Simulation summary

HSE06 gives MgCdSi₂As₄ [I4̄, no. 82] a calculated lowest direct bandgap of 1.90 eV. HSE06 predicts that BAsO3 [P213] has a calculated lowest direct bandgap of 6.38 eV. HSE06 predicts that Ca4SnTe5 [C2/m] has a calculated lowest direct bandgap of 2.59 eV and a bandgap calculated with spin–orbit coupling (SOC) of 2.16 eV. HSE06 predicts that Be₃SiO₅ [P1̄, no. 2] has a calculated lowest direct bandgap of 6.60 eV. HSE06 predicts that Ba₄Zn₄Sn₁₉ [I4̄3m, no. 217] has a calculated lowest direct bandgap of 0.44 eV. HSE06 predicts that Ba₂AuBi [Fm3̄m, no. 225] has a calculated lowest direct bandgap of 1.16 eV. r2SCAN+U predicts that KCuO₂ [Immm, no. 71] has a calculated lowest direct bandgap of 1.79 eV. HSE06 gives CsNaY₃(O₂)F₉ [P1, no. 1] a calculated lowest direct bandgap of 6.70 eV. HSE06 predicts that PbCu₂GeS₄ [I4̄2m, no. 121] has a calculated lowest direct bandgap of 2.41 eV, a bandgap calculated with spin–orbit coupling (SOC) of 1.44 eV, a crystal density of 5.22 g/cc and a decomposition energy (negative if stable) of 37 meV per atom. When PbCu2GeS4 (P31) is measured, the smallest direct gap is 1.78 eV (powder, diffuse reflectance) and the band gap is 1.55 eV (powder, diffuse reflectance). HSEsol gives CsIn₃Te₄ [C2/c, no. 15] a calculated lowest direct bandgap of 1.57 eV, a bandgap calculated with spin–orbit coupling (SOC) of 1.46 eV, a crystal density of 5.07 g/cc and a decomposition energy (negative if stable) of 65 meV per atom. HSE06 gives In3AsP2 [Imm2] a calculated lowest direct bandgap of 0.98 eV. HSE06 predicts that LiGa₂AlTe₃ [P2/c, no. 13] has a calculated lowest direct bandgap of 0.73 eV and a bandgap calculated with spin–orbit coupling (SOC) of 0.70 eV.